First-principles data

Q: What does PET-OMat-S (machine-learned potential) give for Ni2SbSn [P-6m2] ((11-20) biaxial strain, ε = +1.5%)?
A: The strain-induced change in total energy is 3.324 meV per atom and the average in-plane stress (tensile positive) is 1.988 GPa.

Q: What does GAM give for TiNi5Cu2 [I4/mmm] (+0.8% biaxial strain in the (001) plane)?
A: The mean atomic volume is 11.8 Å3/atom.

Q: What does PBEsol+DMFT give for NaTiSe2 [C2/c]?
A: The largest persistent d-electron local moment in the paramagnet is 0.710 μB, the largest equal-time local magnetic moment of any d shell is 1.577 μB and the mass enhancement m*/m is 1.927.

Q: What does r2SCAN give for ordered In0.75Ga0.25Sb [P-4m2]?
A: The mean atomic volume is 33.6 Å3/atom.

Q: What does r2SCAN+rVV10 give for Mo3Se2Te6Ti [P3m1] (biaxially strained by -1.5% in the (0001) plane, cell otherwise fixed)?
A: The near-Fermi-level density of states (DOS, window half-width ≈ 0.4 eV) is 0.275 states/eV per atom, the strain-induced change in total energy is 6.325 meV per atom and the average in-plane stress (tensile positive) is -2.567 GPa.

Q: What does HSE06 give for ordered Hg0.25Zn0.75S [P3m1]?
A: The calculated minimum vertical band gap is 1.884 eV and the harmonic average of the effective mass of holes over crystal directions is 0.532 m_e.

Task: estimate the PET-OMAD-S (machine-learned potential) result for As2Au2BaPb [P-3m1] (biaxially strained by +1.6% in the (11-20) plane, cell otherwise fixed).
Answer: strain-induced change in total energy 5.150 meV per atom and average in-plane stress (tensile positive) 2.022 GPa

Task: estimate the mTASK result for beta-F2Kr [P42/mnm].
Answer: harmonic average of the effective mass of holes over crystal directions 2.692 m_e

Task: estimate the SevenNet-l3i5 (machine-learned potential) result for Fe9LuY2 [R-3m].
Answer: formation enthalpy -0.14 eV atom⁻¹

Q: What does PBEsol give for Cu4Ta3 [I4/mmm]?
A: The mean atomic volume is 14.1 Å3/atom.

Task: estimate the SevenNet-0 (machine-learned potential) result for NiPt2Cu4 [R3m].
Answer: formation enthalpy 0.04 eV atom⁻¹

Q: What does PBEsol give for Co3Nb2Pt [R-3m]?
A: The mean atomic volume is 13.2 Å3/atom.

Q: What does TASK give for Mg2S4Ti [P-3m1]?
A: The calculated E_gap is 2.51 eV.

Q: What does MACE-MPA-0+D3(BJ) (machine-learned potential) give for MgSe4TeZn4 [R3m]?
A: The bulk modulus is 55 GPa.

Task: estimate the LDA result for Al2MgO4 spinel (-1.5% [111] uniaxial strain).
Answer: calculated E_gap 5.30 eV

Task: estimate the HSE06 result for InSnCrF6 [P3].
Answer: calculated E_gap 3.53 eV

Task: estimate the GAM result for ScAl3S4F4 [P3m1].
Answer: ⟨ε∞⟩ 3.298, directionally averaged long-wavelength refractive index 1.816 and ne − no -0.332

Task: estimate the HSE06 result for Ag3BaMg2 [P4/mmm].
Answer: mean atomic volume 23.3 Å3/atom

Q: What does r2SCAN give for MoSi2W2 [P4/mbm]?
A: The mean atomic volume is 14.3 Å3/atom.

In the lab, FePd3 (ordered AuCu3 type, Pm-3m) shows an ordered moment of 2.73 μB (for Fe).
Task: estimate the WC result for FePd3 [Pmmn] (ferromagnetic alignment).
Answer: maximum spin magnetic moment on a single atom 3.289 μB

Q: What does LAK give for AgSi2Ti [P4/nmm] (remark: doubtful: it includes the strain energy of another functional's geometry)?
A: The formation enthalpy is -0.03 eV atom⁻¹.

Task: estimate the LDA result for Ge2NbSi2W [C2/m] ((001) biaxial strain, ε = +1.6%).
Answer: mean atomic volume 14.8 Å3/atom

Task: estimate the r2SCAN result for CdCr2GeO6 [R3] (on the lattice of CdCr2SnO6).
Answer: calculated E_gap 2.04 eV

Task: estimate the PBEsol result for PtV [P4/mmm] (same cell size and shape as PtMn).
Answer: mean nearest-neighbour distance 2.684 Å and average distance from the V site to its 12 nearest neighbors 2.703 Å

Task: estimate the PBEsol result for CaCoGe [P4/nmm] (pressure: 9 GPa).
Answer: calculated E_gap 0.00 eV

Q: What does PBEsol give for BaCa2Ga4 [Immm]?
A: The near-Fermi-level density of states (DOS, window half-width ≈ 0.2 eV) is 0.777 states/eV per atom.

Task: estimate the PBEsol result for BaNiO6SbSr [F-43m] ((001) biaxial strain, ε = +1%) (remark: doubtful: the average over energy may be far from the value at the Fermi level itself, and can even change the other way).
Answer: near-Fermi-level density of states (DOS, window half-width ≈ 0.2 eV) 0.199 states/eV per atom

As measured, unstrained Mo3Te4 (R-3) has a volume of 24.94 Å³/atom (293 K, diffraction).
Task: estimate the PET-MAD-S 1.6 (machine-learned potential) result for Mo3Te4 [R-3] (+1% uniaxial strain along [0001]).
Answer: mean atomic volume 26.4 Å3/atom

Q: What does HSE06 give for Hg2Cd5S7 [I-4m2]?
A: The calculated minimum vertical band gap is 1.405 eV, the harmonic average of the effective mass of holes over crystal directions is 0.408 m_e, the isotropic shear modulus μ (Hill approximation) is 18.61 GPa, the E_VRH is 50.55 GPa, the elastic stiffness constant C11 is 90.45 GPa and the elastic stiffness constant C12 is 35.22 GPa.

Q: What does r2SCAN give for LaS2Tl [Imma]?
A: The D_calc is 5.965 g/cm³, the mean nearest-neighbour distance is 2.956 Å, the cell length a is 8.491 Å, the b-axis length is 12.29 Å and the c lattice constant is 8.697 Å.

Task: estimate the PBEsol result for Cd2La5Sn [I4/mcm] (biaxially strained by -3.6% in the (001) plane, cell otherwise fixed).
Answer: near-Fermi-level density of states (DOS, window half-width ≈ 0.4 eV) 1.193 states/eV per atom, strain-induced change in total energy 28.50 meV per atom and average in-plane stress (tensile positive) -4.625 GPa

Q: What does MACE-MPA-0 (machine-learned potential) give for RbKLi2Cd2Te4 [C222]?
A: The isotropic shear modulus μ (Hill approximation) is 5.21 GPa, the E_VRH is 14.10 GPa, the Hill-averaged Poisson ratio is 0.354, the vL (polycrystal) is 2.302 km s⁻¹, the S-wave velocity of the polycrystalline material is 1.095 km s⁻¹ and the elastic Debye temperature θD is 113.9 K.